First-principles data

Compound, Symmetry, Case, Functional, Remark, Result, experiment
Ti₃Cr₅, Im-3m, on the lattice of V3Cr5, MN15-L, doubtful, density of states N(E) averaged over approximately EF ± 0.2 eV 0.807 states/eV per atom; spin polarisation of the electronic states near the Fermi level -77.07 %; max. atomic spin moment ms 2.723 μB, -
TiCoSi, P-62m, -3% biaxial strain in the (10-10) plane, TM, -, density of states N(E) averaged over approximately EF ± 0.2 eV 0.747 states/eV per atom, -
Hf2ReMn3, R-3m, -, r2SCAN+SOC, doubtful, density of states N(E) averaged over approximately EF ± 0.2 eV 0.540 states/eV per atom; max. atomic spin moment ms 2.162 μB; maximum absolute site-resolved orbital moment m_orb 0.080 μB, -
Ta₃CdN, Cmcm, -, SOGGA11, -, density of states N(E) averaged over approximately EF ± 0.2 eV 0.363 states/eV per atom, -
Ti4TaC5, I4/m, -, HSEsol+SOC, -, density of states N(E) averaged over approximately EF ± 0.2 eV 0.153 states/eV per atom, -
Ti₂Cu₂GeSiSb₂, P-4m2, on the lattice of Zr2Cu2GeSiSb2, r2SCAN-L, -, density of states N(E) averaged over approximately EF ± 0.2 eV 0.330 states/eV per atom, -
La₂PdAs₂, P6₃/mmc, at 1.5 GPa, DFT-PBEsol, -, density of states N(E) averaged over approximately EF ± 0.2 eV 0.231 states/eV per atom, -
AuAg₆, R-3m, at 10 GPa, WC, -, density of states N(E) averaged over approximately EF ± 0.2 eV 0.268 states/eV per atom, -
Cu₅Zn₄In, P4/mmm, -1.6% uniaxial strain along [110], DFT-HSE06, -, density of states N(E) averaged over approximately EF ± 0.2 eV 0.192 states/eV per atom; strain energy Es 1.533 meV atom⁻¹; longitudinal stress in uniaxial tension (+) or compression (−) -2.103 GPa, -
Au₄CuIn₄, I-42m, -, v2-sregTM, -, density of states N(E) averaged over approximately EF ± 0.2 eV 0.321 states/eV per atom, -
FePd₂PtNi₄, Pmmm, -, optB86b-vdW, -, density of states N(E) averaged over approximately EF ± 0.2 eV 1.252 states/eV per atom; spin polarisation of the electronic states near the Fermi level -57.82 %; max. atomic spin moment ms 2.968 μB, -
LuMnOTe₂, C2/m, -, DFT-r2SCAN, -, density of states N(E) averaged over approximately EF ± 0.2 eV 0.224 states/eV per atom; spin polarisation of the electronic states near the Fermi level 65.32 %; max. atomic spin moment ms 4.234 μB, -
MgMoF₆, Fm-3m, -, LDA+U, -, density of states N(E) averaged over approximately EF ± 0.2 eV 0.866 states/eV per atom; spin polarisation of the electronic states near the Fermi level 100 %; max. atomic spin moment ms 1.582 μB, -
cubic perovskite YRh₃B, -, -, v2-sregTM, -, density of states N(E) averaged over approximately EF ± 0.2 eV 0.701 states/eV per atom, -
MgHfCu₄, F-43m, -, DFT-HSE06, -, density of states N(E) averaged over approximately EF ± 0.2 eV 0.246 states/eV per atom, -
TiPt7, Fm-3m, -, WC, -, density of states N(E) averaged over approximately EF ± 0.2 eV 1.048 states/eV per atom, -
TiIrCuIn, F-43m, "+1.6% biaxial strain in the (111) plane, other dimensions held", DFT-PBEsol, -, density of states N(E) averaged over approximately EF ± 0.2 eV 0.869 states/eV per atom; ⟨vF⟩ 2.806 10⁵ m/s; strain energy Es 9.021 meV atom⁻¹; ⟨σ∥⟩ (tension positive) 5.867 GPa, -
MoZrVTe₆, Cm, -, DFT-HSE06, -, density of states N(E) averaged over approximately EF ± 0.2 eV 0.240 states/eV per atom, -
ScPt₂Hg, P4/mmm, -, vdW-DF3-opt2, -, density of states N(E) averaged over approximately EF ± 0.2 eV 0.505 states/eV per atom; ⟨vF⟩ 4.951 10⁵ m/s, -
TiW4, I4/m, -, MS-B86bl, -, density of states N(E) averaged over approximately EF ± 0.2 eV 0.561 states/eV per atom, -
hcp Nb, P6₃/mmc, -, DFT-r2SCAN, -, density of states N(E) averaged over approximately EF ± 0.2 eV 1.311 states/eV per atom; ⟨vF⟩ 4.980 10⁵ m/s; structural energy difference ΔE relative to the bcc phase 309.6 meV atom⁻¹, -
Hf₂Sn, I4/mmm, -, WC, "doubtful: the average over energy may be far from the value at the Fermi level itself, and can even change the other way", density of states N(E) averaged over approximately EF ± 0.2 eV 0.508 states/eV per atom, -
antiperovskite Co₄N, -, "+2.25% biaxial strain in the (001) plane, other dimensions held", PBEsol+SOC, -, density of states N(E) averaged over approximately EF ± 0.2 eV 1.385 states/eV per atom; max. atomic spin moment ms 1.927 μB; maximum absolute site-resolved orbital moment m_orb 0.155 μB, "Co4N (Pm-3m): ordered moment 1.75 μB (film, for Co, 17 K, polarised neutron reflectivity at 0.5 T)"
D022 NbPd₃, I4/mmm, -2.4% biaxial strain in the (001) plane, SCAN, "doubtful: the average over energy may be far from the value at the Fermi level itself, and can even change the other way", density of states N(E) averaged over approximately EF ± 0.2 eV 0.440 states/eV per atom, -
Ta₂IrGe₂, P4/mbm, -, DFT-r2SCAN, -, density of states N(E) averaged over approximately EF ± 0.2 eV 0.734 states/eV per atom, -
W₂TiO₆, P-6m2, -, LAK, -, density of states N(E) averaged over approximately EF ± 0.2 eV 0.198 states/eV per atom, -
Pd4Ag, R-3m, -2% uniaxial strain along [11-20], DFT-r2SCAN, "doubtful: the average over energy may be far from the value at the Fermi level itself, and can even change the other way", density of states N(E) averaged over approximately EF ± 0.2 eV 1.490 states/eV per atom, -
Ag₅Ni₄, I4/mmm, -, DFT-r2SCAN, -, density of states N(E) averaged over approximately EF ± 0.2 eV 0.716 states/eV per atom; spin polarisation of the electronic states near the Fermi level -57.89 %; max. atomic spin moment ms 0.649 μB, -
CaAl₂, R-3m, -, MN15-L, -, density of states N(E) averaged over approximately EF ± 0.2 eV 0.336 states/eV per atom; ⟨vF⟩ 8.077 10⁵ m/s, -
La₂PdZnAs₂O₂, P-4m2, -, DFT-r2SCAN, -, density of states N(E) averaged over approximately EF ± 0.2 eV 0.443 states/eV per atom, -
Y₄CuZn, P4/mmm, -, OFR2, -, density of states N(E) averaged over approximately EF ± 0.2 eV 1.291 states/eV per atom, -
TiVCSi, P-3m1, "-2.4% uniaxial strain along [0001], other dimensions held", DFT (LDA), -, density of states N(E) averaged over approximately EF ± 0.2 eV 0.442 states/eV per atom, -